Simulation summary

Al4AsPSb2 (Cm)
functional: PBE
remark: doubtful
orientationally averaged electronic relative permittivity ε_r,∞: 10.79

Cd3TeS2 (Cmc21)
functional: PBEsol
remark: doubtful
orientationally averaged electronic relative permittivity ε_r,∞: 7.285
long-wavelength refractive index n_∞ averaged over polarisation directions: 2.699

ordered Zr0.5Hf0.5O2 (I4_1/a)
functional: PBEsol
orientationally averaged electronic relative permittivity ε_r,∞: 5.365

rock-salt rubidium hydride (Fm-3m)
functional: PBEsol
orientationally averaged electronic relative permittivity ε_r,∞: 2.955

rock-salt strontium sulphide
functional: PBEsol
orientationally averaged electronic relative permittivity ε_r,∞: 4.848
long-wavelength refractive index n_∞ averaged over polarisation directions: 2.202
n_e − n_o: 0.000
experiment: electronic permittivity 4.36 (rock-salt), refractive index 2.11 (at 590 nm)

NaLi7O4 (P-43m)
functional: PBE
orientationally averaged electronic relative permittivity ε_r,∞: 2.946
long-wavelength refractive index n_∞ averaged over polarisation directions: 1.716
n_e − n_o: 0.000

ordered AgBr0.25Cl0.75 (Pm-3m)
functional: PBE
orientationally averaged electronic relative permittivity ε_r,∞: 5.207
long-wavelength refractive index n_∞ averaged over polarisation directions: 2.282
n_e − n_o: 0.000

O3Rb2Sn2 (R-3m)
functional: PBEsol
remark: doubtful
orientationally averaged electronic relative permittivity ε_r,∞: 5.247
long-wavelength refractive index n_∞ averaged over polarisation directions: 2.291

rock-salt magnesium selenide (Fm-3m)
functional: PBEsol
orientationally averaged electronic relative permittivity ε_r,∞: 6.635
long-wavelength refractive index n_∞ averaged over polarisation directions: 2.576
n_e − n_o: 0.000
experiment: electronic permittivity 5.9 (rock salt), refractive index 2.44 (rock salt, at 589 nm)

rhombohedral antimony triiodide (R-3)
functional: PBE+D3(BJ)
orientationally averaged electronic relative permittivity ε_r,∞: 7.581
long-wavelength refractive index n_∞ averaged over polarisation directions: 2.753
experiment: electronic permittivity 4.4 (along c), refractive index 2.78 (at 589 nm, 298 K)

Hf2O8SiTi (I-4m2)
functional: LDA
orientationally averaged electronic relative permittivity ε_r,∞: 4.515

O6SnSr2Ti (Fm-3m)
functional: PBE
orientationally averaged electronic relative permittivity ε_r,∞: 4.943

Na2MoO4 (Fd-3m)
functional: r2SCAN
orientationally averaged electronic relative permittivity ε_r,∞: 2.806
long-wavelength refractive index n_∞ averaged over polarisation directions: 1.675
n_e − n_o: 0.000
experiment: refractive index 1.714 (powder, at 589 nm, grain immersion)

Al4AsP2Sb (Pmm2)
functional: PBEsol
remark: doubtful
orientationally averaged electronic relative permittivity ε_r,∞: 9.653
long-wavelength refractive index n_∞ averaged over polarisation directions: 3.107

HfO6Sr2Ti (I4/m)
functional: LDA
orientationally averaged electronic relative permittivity ε_r,∞: 5.267

Na3LiNb4O12 (C2)
functional: r2SCAN
orientationally averaged electronic relative permittivity ε_r,∞: 3.659
long-wavelength refractive index n_∞ averaged over polarisation directions: 1.913